rhombohedral HfTiCSi (R3m), (0001) biaxial strain, ε = +4.5%
functional: DFT (r2SCAN)
a-axis length: 3.326 Å
cell length c: 18.75 Å
mass density: 7.388 g/cc
average nearest-neighbor distance ⟨d_NN⟩: 2.355 Å
smallest first-neighbour distance of titanium: 2.234 Å
longest Ti bond length in the first coordination shell: 2.234 Å

monoclinic Ga₅AlN₆ (Cm), (001) biaxial strain, ε = -1.2%
functional: SevenNet-l3i5 (machine-learned potential)
average volume per atom: 11.4 Å³/atom

monoclinic TiPt₇Si₅Ge₃ (Pm), [100] axis strained uniaxially by +0.75%
functional: DFT (PBE)
electronic DOS in a window of about ±0.4 eV centered on the Fermi energy: 0.402 states/eV per atom

Li9P2N (R-3m), +3% biaxial strain in the (10-10) plane
functional: optB86b-vdW
directional harmonic mean hole mass ⟨1/m_h*⟩⁻¹: 0.944 m0

BaSc2ZrO6 (P21/c)
functional: MACE-MPA-0 (machine-learned potential)
bulk modulus: 98 GPa

Fe9Pt2Ni (P4/mmm)
functional: EAM (force field)
remark: doubtful: it relaxed to a cell whose proportions differ from the given one's by over 8%
G_VRH: 83.79 GPa
VRH Young's modulus: 221.5 GPa
elastic modulus C11: 357.8 GPa
elastic modulus C12: 99.11 GPa
elastic modulus C13: 175.6 GPa
elastic modulus C33: 252.7 GPa

ScSbSeTe2, sheet, on the lattice of AsSbSeTe2
functional: hybrid DFT (HSE06)
computed bandgap: 1.59 eV

hexagonal TaSiC₂ (P6₃mc)
functional: DFT (PBE)
a-axis length: 3.211 Å
cell length c: 11.13 Å
mass density: 7.790 g/cc
average nearest-neighbor distance ⟨d_NN⟩: 1.968 Å
smallest first-neighbour distance of carbon: 1.937 Å
longest C bond length in the first coordination shell: 2.173 Å

monoclinic In₄Al₂N₃Sb₃ (Cm)
functional: SevenNet-l3i5 (machine-learned potential)
remark: without LO-TO splitting
highest-frequency Γ mode without LO–TO splitting: 690 1/cm

HfZrO4 (Pc)
functional: PET-MAD-S 1.6 (machine-learned potential)
average volume per atom: 11.3 Å³/atom

tetragonal InPbS₂ (P4/mmm)
functional: DFT (PBEsol)
electronic DOS in a window of about ±0.2 eV centered on the Fermi energy: 0.291 states/eV per atom
mean carrier speed at the Fermi energy: 6.269 10⁵ m/s

monoclinic Sc₂GeSiO₇ (Cm)
functional: DFT (PBEsol)
mass density: 3.824 g/cc
average nearest-neighbor distance ⟨d_NN⟩: 1.753 Å
a-axis length: 6.477 Å
unit cell dimension b: 8.613 Å
cell length c: 4.823 Å
conventional-cell β: 102.4 deg

monoclinic Ga₂AlSbAs₂ (Cm), +2% (001) biaxial strain, out-of-plane dimension fixed
functional: DFT (PBEsol)
directional harmonic mean hole mass ⟨1/m_h*⟩⁻¹: 0.066 m0
energy relative to the unstrained structure: 8.789 meV per atom
half-trace of the in-plane stress tensor (compression negative): 2.788 GPa

cubic HfNF (F4̄3m)
functional: r2SCAN+D3(BJ)-ATM
remark: doubtful: it includes the strain energy of another functional's geometry
enthalpy of formation: -2.64 eV per atom

monoclinic HfNbV₂O₈ (C2/m), lattice parameters set to HfNbIr₂O₈ values
functional: DFT (PBE)
average nearest-neighbor distance ⟨d_NN⟩: 2.018 Å
⟨d⟩ from the V site to its 6 NNs: 2.021 Å

L10 AuCu (P4/mmm)
functional: DFT (PBE)
electronic DOS in a window of about ±0.2 eV centered on the Fermi energy: 0.315 states/eV per atom
energy relative to the P6̄m2 phase: -86.96 meV per atom

elpasolite Cs2LiYCl6 (Fm-3m)
functional: DFT (PBEsol)
average volume per atom: 27.8 Å³/atom
measured: volume = 28.82 Å³/atom (diffraction)

Ga2InN3 (R3), +0.8% uniaxial strain along [0001]
functional: PET-OMat-S (machine-learned potential)
average volume per atom: 13.2 Å³/atom

hexagonal MgY₂GeS₆ (P6̄m2), at 8 GPa
functional: DFT (r2SCAN)
electronic DOS in a window of about ±0.2 eV centered on the Fermi energy: 0.255 states/eV per atom

L10 iron palladium (P4/mmm), spin-polarized, FM
functional: DFT (PBEsol)
computed bandgap: 0.00 eV

Ti2InC (P63/mmc)
functional: PET-OMAD-S (machine-learned potential)
average volume per atom: 14.7 Å³/atom

monoclinic ordered Si₀.₅Ge₂.₅Sb₄ (Pm)
functional: DFT (PBEsol)
electronic DOS in a window of about ±0.4 eV centered on the Fermi energy: 0.317 states/eV per atom

rhombohedral scandium(III) oxide (R3̄c)
functional: rigid-ion Morse (force field)
frequency of the lowest Γ-point optical mode (negative values denote imaginary frequencies): 257.9 1/cm

orthorhombic Fe₂NiB₃ (Cmcm)
functional: MACE-MPA-0 (machine-learned potential)
remark: without LO-TO splitting
highest-frequency Γ mode without LO–TO splitting: 697 1/cm

monoclinic Ge₂SiN₄ (Cc), +1.5% (001) biaxial strain, out-of-plane dimension fixed
functional: PBE0@PBE
computed bandgap: 4.42 eV

monoclinic Cs₂PbGeO₄ (C2)
functional: DFT (r2SCAN)
computed minimum direct band gap: 2.919 eV

palladium, [111] axis strained uniaxially by -0.5%
functional: DFT (PBEsol)
electronic DOS in a window of about ±0.2 eV centered on the Fermi energy: 2.135 states/eV per atom
mean carrier speed at the Fermi energy: 2.963 10⁵ m/s
energy relative to the unstrained structure: 0.244 meV per atom
uniaxial stress σ (positive in tension): -1.024 GPa

monoclinic InGaAlN₃ (Cm), uniaxially strained by +2.4% along [100], zero transverse strain
functional: DFT (PBE)
energy relative to the unstrained structure: 6.245 meV per atom
uniaxial stress σ (positive in tension): 6.663 GPa

trigonal HfSn₃S₂Se₆ (P3m1)
functional: PBE+D3(BJ)
enthalpy of formation: -0.66 eV per atom

rhombohedral ordered ZnS₀.₅Se₀.₅ (R3m), at 3 GPa
functional: HSE06@PBE
computed minimum direct band gap: 2.770 eV

KCo2Zn6In3 (P6/mmm)
functional: DFT (PBE)
maximum local spin moment: 0.440 Bohr magnetons

AlIn3PAs3 (Pm), at 1.5 GPa
functional: HSE06+D3(BJ)
computed bandgap: 1.14 eV